Task: estimate the LDA result for ordered BeTe0.5S0.5 [P-4m2].
Answer: Debye temperature ΘD from the average sound velocity 452.3 K

Q: What does PET-OMat-S+D3(BJ) (machine-learned potential) give for GaScIn2N4 [R3m]?
A: The atomic volume is 11.5 Å³ per atom.

Q: What does GGA-PBE give for rocksalt zinc selenide?
A: The atomic volume is 19.4 Å³ per atom.
When ZnSe (F-43m) is measured, the volume is 22.55 Å³/atom (diffraction).

Q: What does PET-OMat-S (machine-learned potential) give for ordered In0.5Al0.5P [P-4m2] (uniaxial strain ε = -3.6% along [100])?
A: The atomic volume is 23.0 Å³ per atom.